DFT results

Within HSE06@PBE, GeSi5N8 (space group Pm) (+4.5% shear strain between [010] and [001]) is found to have a computed E_gap of 5.58 eV.

Pb2TiSnO6 (space group P4/mmm) was studied in HSE03, where its computed E_gap equals 2.82 eV.

Within DFT (LDA), Na2MoO4 (space group Fd-3m) (-1% biaxial strain in the (001) plane) is found to have a computed E_gap of 4.36 eV. Measurements on unstrained Na2MoO4 (Fd-3m) find an optical gap of 4.57 eV (absorption edge from [F(R)hv]^2 plot, UV-Vis diffuse reflectance).

Within DFT-PBE, MoTiSSe3 (space group P3m1) (pressure: 3 GPa) is found to have a computed E_gap of 0.00 eV.

Within rSCAN, Li6CdCl8 (space group Fm-3m) is found to have a computed E_gap of 4.94 eV.

ordered SnS0.2Se0.4Te0.4 (space group Cm) (cell parameters taken from Ge5SSe2Te2) was studied in DFT-PBEsol, where its computed E_gap equals 0.00 eV.

Li3SrAlTe4 (space group P-43m) (-1% biaxial strain in the (001) plane) was studied in HSEsol, where its computed E_gap equals 2.16 eV.

InAl2Sb3 (space group Cm) was studied in HSE06@PBE, where its computed E_gap equals 1.06 eV.

GeSc2Se2Te2 (space group I-4m2) (+0.8% biaxial strain in the (001) plane) was studied in vdW-DF-cx (remark: doubtful: the gap is so narrow that the bands may be crossed or inverted), where its computed E_gap equals 0.12 eV.

Within PBE0@PBE, a sheet of InS (on the lattice of InSe) is found to have a computed E_gap of 2.68 eV.

Within PBE+D3(BJ), a sheet of Bi4S3Te3 (+2.4% biaxial strain in its plane) is found to have a computed E_gap of 0.43 eV.

Within DFT (LDA), AlCu2InO4 (space group C2/m) is found to have a computed E_gap of 0.89 eV.

Within WC, CsCl-type RuSi (space group Pm-3m) (-3% uniaxial strain parallel to [001]) is found to have a computed E_gap of 0.00 eV. Experimentally, unstrained RuSi (P213) has a band gap of 0.26 eV (electrical transport).

Within RPBE, Pb2CdS3 (space group P-3m1) is found to have a computed E_gap of 1.01 eV.

Within DFT-PBE, InGa2AlO6 (space group Cm) is found to have a computed E_gap of 2.39 eV.

rock-salt AgF was studied in DFT-PBEsol, where its computed E_gap equals 0.00 eV. In the lab, it shows a band gap of 2.8 eV (rocksalt, indirect).

Within DFT (LDA), cuprite (Cu2O) is found to have a computed E_gap of 0.74 eV. Measurements on it find a band gap of 2.17 eV (300 K, direct).

ordered Na0.5Li0.5TaO3 (space group R3) was studied in HSE06@PBE, where its computed E_gap equals 5.17 eV.

GeSiO4 (space group I41md) was studied in HSE06@PBE, where its computed E_gap equals 4.99 eV.

Li3CuB4C4 (space group P2/m) (+3% uniaxial strain along [001], other dimensions held) was studied in DFT-PBE, where its computed E_gap equals 0.32 eV.

diamond (C) ((001)-plane biaxial strain: +2%, cell clamped out of plane) was studied in GW (G0W0@PBE), where its computed E_gap equals 4.93 eV. In experiments on unstrained C (diamond, Fd-3m), the band gap is 5.47 eV (300 K).

Within DFT-PBE, a two-dimensional crystal of ordered MoS1.5Se0.5 is found to have a computed E_gap of 1.61 eV.

AuBr (space group Fm-3m) was studied in optB88-vdW, where its computed E_gap equals 0.00 eV.

Within LDA (VWN), cubic perovskite YAlO3 (pressure: 2.5 GPa) is found to have a computed E_gap of 2.80 eV.

Within GW (G0W0@PBE), InGaP2 (space group P3m1) (+1.6% biaxial strain in the (0001) plane) is found to have a computed E_gap of 1.08 eV. When unstrained InGaP2 (phase not stated) is measured, the band gap is 1.8 eV.

Sb2O3 (space group Fd-3m) was studied in revTPSS, where its computed E_gap equals 3.12 eV. In experiments on it, the band gap is 4.2 eV (senarmontite).

ordered Ga0.25Al0.75N (space group P-43m) (+5.4% shear, axes [001] and [110]) was studied in PBEsol0, where its computed E_gap equals 5.00 eV. In experiments on Ga0.25Al0.75N (alloy, wurtzite, P63mc), the band gap is 5.25 eV (film, 300 K, deep-UV photoluminescence).

TiSiC2 (space group P3m1) was studied in DFT-PBEsol, where its computed E_gap equals 1.07 eV.

ordered CdTe0.5Se0.5 (space group Cm) (-3% uniaxial strain parallel to [010]) was studied in vdW-DF-cx, where its computed E_gap equals 0.44 eV.

TiS2 (space group P42/nmc) was studied in DFT-PBEsol, where its computed E_gap equals 0.00 eV. Measurements on TiS2 (CdI2 type, P-3m1) find a band gap of 0.3 eV (single crystal).

cubic SrF2 (-0.8% isotropic strain within the (110) plane) was studied in GW (G0W0@PBE), where its computed E_gap equals 10.20 eV.

TiMn2 Laves phase was studied in LDA (VWN), where its computed E_gap equals 0.00 eV.